Simulation summary

TaFe2B2 in I4/mmm was studied in r²SCAN+rVV10, where its bulk modulus equals 275 GPa. monoclinic Y₈OsSi₇O₂₈ in Cm, #8 was studied in r²SCAN0, where its largest atomic moment equals 0.91 μB and its magnetisation equals 0.04 T. Ni3Sn4 in C2/m was studied in DFT (PBEsol), where its bulk modulus equals 116 GPa. orthorhombic barium aluminum phosphide (Ba₃AlP₃) in Cmce, #64 was studied in r²SCAN+rVV10, where its binding energy of a hydrogen-like donor equals 35.5 meV, its orbital radius of a hydrogen-like donor equals 10.3 Å and its static permittivity that screens a point charge equals 19.6. Within r²SCAN+rVV10, monoclinic YCuTeSe in P2₁/c, #14 is found to have a volume of 22.8 Å³/atom. cubic titanium selenide (TiSe₂) in Fd-3m, #227 was studied in DFT (r2SCAN), where its volume equals 22.6 Å³/atom. As measured, TiSe2 (P-3m1) has a volume of 21.80 Å³/atom (diffraction). Within hybrid DFT (HSE06), NaBiO2 in C2/c is found to have a computed least direct gap of 1.84 eV. Within DFT (r2SCAN), orthorhombic KGe₂N₃ in Cmc2₁, #36 is found to have a binding energy of a hydrogen-like donor of 40.1 meV, an orbital radius of a hydrogen-like donor of 18.1 Å and a static permittivity that screens a point charge of 9.9. Within hybrid DFT (HSE06), BaSe2S in P-421m is found to have a computed band gap of 1.93 eV. triclinic copper vanadium oxide (CuV₆O₁₅) in P1, #1 was studied in DFT (r2SCAN), where its elongation of the equilibrium shape equals 1.2, its flatness of the equilibrium shape equals 1.655, its share of the equilibrium shape on its main form of face equals 46 %, its mean surface energy of the equilibrium shape equals 0.48 J/m², its formation energy of a 5 nm particle equals -2.323 eV per atom and its sphericity of the equilibrium shape equals 0.83. Within DFT (r2SCAN), tetragonal Cs₂Te₄O₉ in I-42d, #122 is found to have a density of 5.08 g/cm³, an energy above competing phases of -28 meV/atom and a cohesive energy of 3.73 eV/atom. Within r²SCAN+rVV10, the (001) surface of ScSbTe3 in P21/m is found to have an ionization energy of 5.23 eV. The (102) facet of tetragonal B₂CS in I-42d, #122 was studied in r²SCAN+rVV10, where its surface energy equals 2.07 J/m2. orthorhombic lanthanum zirconium oxide (La₂ZrO₅) in Pnma, #62 was studied in r²SCAN+rVV10, where its net magnetic moment equals 0.00 μB/atom. rhombohedral magnesium molybdenum oxide (Mg₃MoO₆) in R3, #146 was studied in DFT (r2SCAN), where its density equals 4.22 g/cm³, its energy above competing phases equals 43 meV/atom and its cohesive energy equals 5.42 eV/atom. Within r²SCAN+rVV10, Sc8CoNi2 in C2/m (remark: the magnetic order is undecided) is found to have a largest atomic moment of 1.03 μB, a magnetisation of 0.01 T, a size of the spin polarisation at Fermi level of 21 % and a lead of parallel spins over the best other order of 0.0 meV per magnetic atom. Within r²SCAN+rVV10, a neutral Sb vacancy defect (Vac_Sb) in triclinic RbSbS₂ in P-1, #2 is found to have a change of the net moment by a vacancy of 1 μB. Within r²SCAN+rVV10, tetragonal copper mercury gallium selenide (CuHg₂GaSe₄) in I-4, #82 is found to have a volume of 25.0 Å³/atom. cubic indium gallium phosphide (In₃GaP₄) in P-43m, #215 was studied in DFT (r2SCAN), where its net magnetic moment equals 0.00 μB/atom. Within DFT (r2SCAN), tetragonal intermetallic Ti₅Zn₂Al in P4/mmm, #123 (remark: the magnetic order is undecided) is found to have a largest atomic moment of 0.73 μB, a magnetisation of 0.08 T and a size of the spin polarisation at Fermi level of 7 %. orthorhombic Pb₃O₂Br₂ in Pnma, #62 was studied in r²SCAN+rVV10, where its density equals 7.68 g/cm³, its energy above competing phases equals -21 meV/atom and its cohesive energy equals 3.83 eV/atom. Within r²SCAN+rVV10, hexagonal intermetallic Re₃Ni in P6₃/mmc, #194 is found to have a shear modulus of 194 GPa and a Young's modulus of 495 GPa. Within DFT (r2SCAN), hexagonal intermetallic Pt₂ZrAl in P6₃/mmc, #194 (no spin) is found to have a density of 12.30 g/cm³, a cohesive energy of 6.40 eV/atom and a states at Fermi level of 0.568 per eV per atom. Within the study of a defect (r²SCAN+rVV10, along one configuration coordinate), substitutional As on the Se site (As_Se) in rhombohedral NbSeF₉ in R3, #146 is found to have a defect's Huang-Rhys factor of 36.4 and a room-temperature width of the acceptor's emission band of 0.926 eV. Within DFT (r2SCAN), the (211) facet of cubic molybdenum aluminum carbide (Mo₃Al₂C) in P4₁32, #213 is found to have a surface energy of 2.29 J/m2. Within DFT (r2SCAN), orthorhombic hafnium zirconium arsenide (HfZrAs) in Pnnm, #58 is found to have a shear modulus of 74 GPa and a Young's modulus of 189 GPa. thiogallate-type CdAl₂Se₄ was studied in the study of doping limits (r²SCAN+rVV10, against HSE06's band edges), where its n-type doping limit below the conduction-band bottom equals 0.14 eV, its p-type doping limit above the valence-band top equals 0.77 eV and its higher doping limit equals 0.77 eV. Interstitial Mn in beta-GaS in P63/mmc was studied in the study of a defect (r²SCAN+rVV10, against HSE06's band edges), where its defect's formation energy in mid-gap, under the growth that favours it equals 1.36 eV and its interstitial's formation energy in mid-gap, from its element equals 0.69 eV. tetragonal intermetallic LaHg₂Bi in P4/mmm, #123 was studied in r²SCAN+rVV10, where its bulk modulus equals 54 GPa. Within DFT (r2SCAN), cubic intermetallic Sr₈Rh₅ in Pm-3m, #221 is found to have a volume of 29.3 Å³/atom. Within r²SCAN+U, triclinic Li₁₂Fe₄(HPO₄)₃(NO₃)(PO₄)₄(OH) in P1, #1 is found to have a largest atomic moment of 3.46 μB, a magnetisation of 0.00 T and a lead of parallel spins over the best other order of -2 meV per magnetic atom. Within r²SCAN+rVV10, against HSE06's band edges, a H interstitial defect (Hᵢ) in monoclinic Ge₂TeSe in Pm, #6 is found to have a formation energy of interstitial H⁺ at the valence-band top of 1.88 eV.